DFT results

PBEsol gives MoVRuC (space group P-3m1) an elastic constant C33 of 511.2 GPa, an elastic constant C44 of 89.28 GPa, a Poisson's ratio (Hill average) of 0.315, a longitudinal speed of sound in a polycrystal of 6.912 km/s, a transverse speed of sound in a polycrystal of 3.596 km/s and an elastic Debye temperature of 525.2 K.
SOGGA11-X predicts that anatase-type zirconium dioxide (space group I41/amd, tetragonal) has a theoretical band gap of 7.80 eV. Experimentally, ZrO2 (phase not stated) has a band gap of 5.8 eV.
HSE06 predicts that TiSi2-type titanium digermanide has a density of states within about 0.2 eV of the Fermi level of 0.272 states/eV per atom.
MACE-MPA-0 (machine-learned potential) predicts that La3 N2 S1 (space group P-3m1, trigonal) has an elastic constant C44 of 55.38 GPa, a Poisson's ratio (Hill average) of 0.286, a longitudinal speed of sound in a polycrystal of 5.038 km/s, a transverse speed of sound in a polycrystal of 2.757 km/s and an elastic Debye temperature of 332.7 K.
DD-r²SCANH predicts that bixbyite In2O3 (space group Ia-3) (+3% biaxial strain in the (111) plane, other dimensions held) has a theoretical band gap of 3.03 eV. When unstrained In2O3 (cubic bixbyite, Ia-3) is measured, the band gap is 2.7 eV (single crystal, photoemission).
HSE06 gives Cd2 Mg1 O3 (space group P-3m1, trigonal) (+0.75% biaxial strain in the (0001) plane) a theoretical smallest direct gap of 2.051 eV.
PBEsol predicts that C6 Nb1 Ta2 V3 (space group P4mm, tetragonal) has a volume of 10.0 Å³/atom.
PBEsol gives Ba3 Bi2 O5 Se1 (space group P4/mmm, tetragonal) a volume of 20.9 Å³/atom.
r2SCAN gives Al5 Ga1 N4 P2 (space group P3m1, trigonal) a lattice constant a of 3.338 Å, a lattice constant c of 16.52 Å, a density of 3.360 g/cm³ and a mean distance to the nearest neighbour of 1.977 Å.
PBE0 predicts that mercury(II) oxide (space group Pm-3n, cubic) (on the lattice of CdO) (remark: doubtful: the k-mesh, or the interpolation on it, may be too coarse) has a theoretical band gap of 0.72 eV. In the lab, unstrained HgO (montroydite, Pnma) shows a band gap of 1.9 eV.
HSE06 gives LuInGa (space group P-6m2) a bulk modulus of 68 GPa.
rVV10 predicts that S1 Se1 Te2 Zr2 (space group R3m, rhombohedral) (remark: doubtful: the gap is so narrow that the bands may be inverted) has a hole mass (harmonic mean over directions) of 0.514 m_e.
r2SCAN gives Ge4 Pb1 S2 Sn1 Te4 (space group Cm, monoclinic) (+3% biaxial strain in the (001) plane, other dimensions held) a lowest optical phonon at the zone centre (negative if imaginary) of 32.65 cm⁻¹.
BLYP predicts that Al2 In1 N4 Sc1 (space group P-4m2, tetragonal) (at 7.5 GPa) has a volume of 12.6 Å³/atom.
PBEsol predicts that magnesium metavanadate (space group C2/m, monoclinic) (-2.4% biaxial strain in the (010) plane) has a lowest optical phonon at the zone centre (negative if imaginary) of 108.6 cm⁻¹.
PBEsol gives Be2SnSiP4 (space group I-4) (+1% biaxial strain in the (001) plane) a volume of 18.2 Å³/atom.
evGW@r²SCAN predicts that CaIn2As2 (space group R-3m) has a theoretical band gap of 0.52 eV.
MS-PBEl gives Co2 In1 Pd1 Sb1 (space group P3m1, trigonal) a density of states within about 0.2 eV of the Fermi level of 0.655 states/eV per atom.
PBEsol gives Mg1 S2 Se1 Zn2 (space group P3m1, trigonal) (+1% biaxial strain in the (0001) plane) a lowest optical phonon at the zone centre (negative if imaginary) of 54.05 cm⁻¹, a mean lattice thermal conductivity at 300 K of 12.68 W/(m K), a lattice thermal conductivity across the c axis at 300 K of 14.11 W/(m K), a lattice thermal conductivity along the c axis at 300 K of 9.816 W/(m K) and a mean lattice thermal conductivity at 300 K with a single isotope of each element of 13.26 W/(m K).
HSE06 gives Nb3Au (space group Pm-3n) (+1% biaxial strain in the (110) plane, other dimensions held) a density of states within about 0.2 eV of the Fermi level of 1.274 states/eV per atom, an energy relative to the unstrained cell of 4.468 meV/atom and a mean in-plane stress, positive in tension of 4.086 GPa.
DSH gives ScAlN2 (space group Pmc21) a theoretical smallest direct gap of 3.627 eV.
PBEsol predicts that Ba1 Cr1 O6 Sr1 Ta1 (space group F-43m, cubic) (at 8 GPa) (remark: not the ground state) has a net moment of 0.30 μB/atom.
rev-vdW-DF2 gives V3Pd2 (space group I4/mmm) a density of states within about 0.4 eV of the Fermi level of 0.911 states/eV per atom.
PBEsol predicts that B1 Ca2 I1 N2 (space group R-3m, rhombohedral) has an energy of formation of -1.41 eV/atom.
r²SCAN-L gives Al1 Ga3 In1 P5 (space group Cm, monoclinic) (remark: doubtful: it includes the strain energy of another functional's geometry) an energy of mixing from Ga4AlP5 and In4AlP5 in the Imm2 structure of 11.73 meV/atom.
rSCAN gives Al2 Ba1 Zn2 (space group P4/mmm, tetragonal) a theoretical band gap of 0.00 eV.
r²SCAN+D3(BJ) predicts that Al2 Ga1 Te3 (space group C2/m, monoclinic) has a mean distance from Ga to its 4 nearest neighbours of 2.631 Å.
PBEsol gives Al2 Ga1 Lu1 S6 (space group R3m, rhombohedral) a bulk modulus of 35 GPa.
MACE-MPA-0 (machine-learned potential) gives Cd1 Mg1 S1 Se1 (space group P3m1, trigonal) a volume of 26.7 Å³/atom.
r2SCAN gives Cu4 In1 Sc1 (space group F-43m, cubic) a density of states within about 0.2 eV of the Fermi level of 0.098 states/eV per atom.
LAK gives Ni3 Ta1 (space group Pm-3n, cubic) a density of states within about 0.2 eV of the Fermi level of 0.892 states/eV per atom.
PET-MAD-S 1.6 (machine-learned potential) predicts that Cu1 Hg1 In1 S4 Si1 (space group I-4, tetragonal) has a volume of 21.6 Å³/atom.